GW (G0W0 from PBE) predicts that AlBN2 (P3m1) (at 4 GPa) has a calculated band gap of 5.5 eV.
r2SCAN+D3(BJ) predicts that paraelectric SbSI (Pnma) (+1.2% uniaxial strain along [010]) has a lattice constant a of 8.626 Å, a lattice constant b of 4.130 Å, a lattice constant c of 10.19 Å, a density of 5.137 g/cm³, a mean distance to the nearest neighbour of 2.686 Å and a shortest distance from S to its first shell of neighbours of 2.474 Å. As measured, SbSI (Pnma) has a = 8.533, b = 4.104, c = 10.142 Å (powder, 300 K, synchrotron XRD, on the paper's own axes). As measured, unstrained SbSI (Pnma) has a density of 5.33 g/cm³ (308 K, X-ray).